{"formula": "Ag1 Ge2 Mn1 O6", "sg": "P2", "xc": "PBE+U", "a [Å]": 5.907, "lattice parameter b [Å]": 5.053, "lattice parameter c [Å]": 6.029, "conventional unit cell angle β [degrees]": 116.0}
{"formula": "N2 Sb1 Th2", "sg": "I4/mmm", "case": "(001)-plane biaxial strain: -2%", "xc": "r2SCAN meta-GGA", "a [Å]": 3.970, "lattice parameter c [Å]": 14.12, "mass density [g/cm³]": 9.160, "mean distance to the closest neighbouring atom [Å]": 2.583, "minimum first-shell distance around Sb [Å]": 3.653, "maximum distance from Sb to its first-shell neighbors [Å]": 4.049, "experiment": "unstrained N2 Sb1 Th2 ((Na0.25Bi0.75)2O2Cl type, I4/mmm): density = 9.17 g/cm³ (X-ray density); unstrained N2 Sb1 Th2 (I4/mmm): a = 4.049, c = 13.57 Å (X-ray diffraction)"}
{"formula": "C5 Si3 Ti2", "sg": "R3m", "case": "(0001)-plane biaxial strain: +2.4%", "xc": "r2SCAN meta-GGA", "a [Å]": 3.246, "lattice parameter c [Å]": 38.92, "mass density [g/cm³]": 3.367, "mean distance to the closest neighbouring atom [Å]": 1.933, "minimum first-shell distance around C [Å]": 1.856, "maximum distance from C to its first-shell neighbors [Å]": 2.088}
{"formula": "fcc Ag", "xc": "DFT (PBEsol)", "a [Å]": 4.051, "mass density [g/cm³]": 10.78, "mean distance to the closest neighbouring atom [Å]": 2.864, "closest interatomic contact involving silver [Å]": 2.864, "experiment": "a = 4.09 Å (fcc, 300 K, derived from recommended density), density = 10.5 g/cm³ (pure)"}
{"formula": "Fe5Co3Ni2", "sg": "Cmmm", "case": "+2% biaxial strain in the (001) plane", "xc": "DFT (PBEsol)", "a [Å]": 3.634, "lattice parameter b [Å]": 18.24, "lattice parameter c [Å]": 3.272, "mass density [g/cm³]": 8.780, "mean distance to the closest neighbouring atom [Å]": 2.441, "minimum first-shell distance around Co [Å]": 2.434}
{"formula": "Cd1 Pb5 S4 Se2", "sg": "Amm2", "xc": "rev-vdW-DF2", "a [Å]": 4.333, "lattice parameter b [Å]": 4.126, "lattice parameter c [Å]": 35.15, "mass density [g/cm³]": 7.582, "mean distance to the closest neighbouring atom [Å]": 2.745}
{"formula": "monoclinic WO3", "sg": "P21/c", "case": "+0.8% biaxial strain in the (001) plane", "xc": "DFT (PBEsol)", "a [Å]": 7.684, "lattice parameter b [Å]": 7.558, "lattice parameter c [Å]": 7.663, "mass density [g/cm³]": 6.920, "mean distance to the closest neighbouring atom [Å]": 1.811, "minimum first-shell distance around W [Å]": 1.802, "experiment": "WO3 (monoclinic, P21/c): a = 7.297, b = 7.528, c = 7.68 Å (powder, P21/n setting, XRD Rietveld refinement, on the paper's own axes); unstrained WO3 (P21/c): density = 7.27 g/cm³"}
{"formula": "Bi1 Sb1 Te3", "case": "2D slab", "xc": "DFT (PBEsol)", "a [Å]": 4.277, "lattice parameter b [Å]": 7.438, "mean distance to the closest neighbouring atom [Å]": 3.017, "thickness excluding van der Waals radii [Å]": 7.460, "minimum first-shell distance around Te [Å]": 2.954, "maximum distance from Te to its first-shell neighbors [Å]": 3.200}
{"formula": "Te2V2O9", "sg": "Fdd2", "case": "-1.5% biaxial strain in the (001) plane", "xc": "DFT (PBEsol)", "a [Å]": 6.651, "lattice parameter b [Å]": 27.58, "lattice parameter c [Å]": 7.126, "mass density [g/cm³]": 5.092, "mean distance to the closest neighbouring atom [Å]": 1.788, "minimum first-shell distance around Te [Å]": 1.899, "experiment": "Te2V2O9 (Fdd2): a = 6.794, b = 28.01, c = 7.218 Å (diffraction, on the paper's own axes)"}
{"formula": "ordered CuGa0.25Al1.75", "sg": "R3m", "xc": "DFT (PBEsol)", "a [Å]": 4.049, "lattice parameter c [Å]": 39.68, "mass density [g/cm³]": 4.534, "mean distance to the closest neighbouring atom [Å]": 2.478}
{"formula": "Ga3AlIn2N6", "sg": "P31m", "case": "+3% uniaxial strain along [1-100]", "xc": "r2SCAN meta-GGA", "a [Å]": 5.814, "lattice parameter c [Å]": 5.298, "mass density [g/cm³]": 6.010, "mean distance to the closest neighbouring atom [Å]": 1.953, "minimum first-shell distance around Ga [Å]": 1.940, "maximum distance from Ga to its first-shell neighbors [Å]": 2.021}
{"formula": "rutile GeO2", "sg": "P42/mnm", "case": "(001)-plane biaxial strain: +2.25%", "xc": "DFT (PBE)", "a [Å]": 4.587, "lattice parameter c [Å]": 2.872, "mass density [g/cm³]": 5.750, "mean distance to the closest neighbouring atom [Å]": 1.895, "minimum first-shell distance around Ge [Å]": 1.895, "maximum distance from Ge to its first-shell neighbors [Å]": 2.007, "experiment": "unstrained GeO2 (P42/mnm): a = 4.396 Å (298 K, X-ray powder diffraction); unstrained GeO2 (rutile, P42/mnm): density = 6.28 g/cm³ (298 K)"}